* InGaAlAs₃(010) slab (No. 44), 8.2 Å film: HSE06@PBE calculated energy gap 1.62 eV
* NbSi3C4 (P3m1), N substituting for C (site 2 of 4), 1 in 16: r2SCAN lattice parameter a 3.140 Å, cell parameter along the c axis 10.56 Å, average distance from the impurity site to the 4 nearest atoms 1.954 Å, ΔV_atom/V_atom -0.663 %
* NbWCN (P3m1): PBEsol enthalpy of formation -0.69 eV atom⁻¹
* SrF2, (111) film, about 10 Å thick, with H for the outermost F: PBEsol EA 1.24 eV
* YNbO₄(001) slab (No. 13), 10.5 Å film: HSE06@PBE E_vac − E_VBM 8.40 eV
* NiCu(100) slab (No. 12), 13.6 Å film: PBEsol mean density of states in a window of roughly ±0.2 eV centred on EF 1.058 states/eV per atom, spin polarization near the Fermi level -51.48 %, maximum atom-resolved spin moment 0.482 μ_B
* HfZrO₄(010) slab (No. 11), 3.6 Å film: HSE06 calculated energy gap 5.28 eV
* In3Al2As5 (Imm2): PBEsol enthalpy of formation -0.28 eV atom⁻¹
* HgZn₅S₃Se₃ (No. 156), As substituting for S (AsS) (next to 3 Hg and 1 Zn), 1 in 9: PET-OMat-S (machine-learned potential) substitutional energy 1.43 eV
* CdSe, film, in (101̄0) orientation,, about 15 Å thick, with S for the outermost Se: PBE0@PBE EA 4.17 eV
* wurtzite InP (P63mc), (11-20) surface, 6.3 Å film: vdW-DF-cx (remark: doubtful: it includes the strain energy of another functional's geometry) E_surf 0.74 J/m2; vs measured: InP (F-43m): surface energy 0.86 J/m² ((110) face, fracture surface energy)
* LiPt6Pd (P4/mmm), neutral B interstitial, 32-atom cell, from the pure elements: PBE defect formation enthalpy ΔHf -0.47 eV
* Hf3ZrO8 (Pmm2), In substituting for Hf (site 2 of 2), 1 in 6: HSE06 (remark: doubtful) M_tot per cell 0.001 μ_B, maximum atom-resolved spin moment 0.115 μ_B
* alpha-MnTe(101̄0) slab, 11.0 Å film: LDA (remark: not the ground state) net magnetization 2.04 Bohr magnetons per atom
* ZrTi₃Si₈ (No. 38), neutral vacant Ti site (VTi) (site 2 of 2), 36-atom cell: PBEsol mean density of states in a window of roughly ±0.4 eV centred on EF 0.269 states/eV per atom
* RuIrBr₆ (No. 162): PBEsol mean density of states in a window of roughly ±0.4 eV centred on EF 0.390 states/eV per atom
* Sn₃Si₅Ge₈ (No. 25), vanadium substituting for Si (site 3 of 4), 1 in 10: PBE (remark: doubtful: the moment doesn't fit the electron count, so bands are partly filled on this k-mesh) M_tot per cell 1.645 μ_B, maximum atom-resolved spin moment 1.661 μ_B
* MgZn₂As₂P₄ (No. 111), neutral As on the Mg site (AsMg), 36-atom cell: PBEsol mean density of states in a window of roughly ±0.4 eV centred on EF 0.293 states/eV per atom
* InVC₂(112̄0) slab (No. 160), 5.1 Å film: LDA vacuum work function 4.38 eV
* InGaSe₂ (No. 123), neutral vacant In site (VIn), 32-atom cell, from the pure elements: PBEsol defect formation enthalpy ΔHf 0.11 eV
* HfTiO4 (Pmma), N substituting for O (next to 3 Hf), 6.25% N: PBE calculated largest gap near EF 0.554 eV, calculated E_LUMO − E_HOMO 0.397 eV; vs measured: HfTiO4 (orthorhombic, Pbcn): optical gap 3.42 eV (film, as deposited, indirect allowed transition, XPS Hf:Ti 0.48:0.52, optical absorption)
* alpha-CdSO₄ (No. 31): PBE mean atomic volume 13.0 Å3/atom; vs measured: volume 12.12 Å³/atom (diffraction)
* Ga₆SbBi₅ (No. 25): r2SCAN mean density of states in a window of roughly ±0.4 eV centred on EF 0.071 states/eV per atom
* L12 LaPd3 (Pm-3m), (111) surface, 9.6 Å film: optB88-vdW E_surf 1.32 J/m2
* HfZrSe4 (P-3m1), Sc substituting for Hf, under +1.5% of biaxial strain in the (0001) plane, 1 in 4: PBE calculated E_LUMO − E_HOMO 0.000 eV
* In₃As₂Sb (No. 1), neutral As on the Sb site (AsSb) (site 2 of 2), 24-atom cell: r2SCAN calculated E_LUMO − E_HOMO 0.000 eV
* MgCdZn₂O₄ (No. 6), N substituting for O (NO) (next to 1 Cd, 2 Mg and 1 Zn), 1 in 16: rev-vdW-DF2+U M_tot per cell 0.999 μ_B, maximum atom-resolved spin moment 0.413 μ_B
* Mn (Fm-3m), (001) surface, 14.0 Å film: r2SCAN (remark: doubtful) calculated energy gap 0.00 eV; vs measured: bulk Mn (P4132): band gap 0 eV (a metal, no gap)
* GeSi2C2Sn (Cm), (010) surface, 3.4 Å film: PBEsol EA 3.75 eV
* MgZn₃Si₄O₁₂ (No. 5): PBEsol mean interatomic distance between zinc and its 4 nearest neighbouring atoms 1.937 Å, mean interatomic distance between magnesium and its 4 nearest neighbouring atoms 1.934 Å
* Ru₂Cu₃Al₅(100) slab (No. 12), 6.1 Å film: PBEsol nearest-neighbor distance averaged over all atoms 2.459 Å, film thickness (nucleus to nucleus) 4.921 Å, shortest interatomic contact 2.352 Å
* WMoS₂Te₂ (No. 6): LDA (remark: doubtful: it includes the strain energy of another functional's geometry) enthalpy of formation -0.60 eV atom⁻¹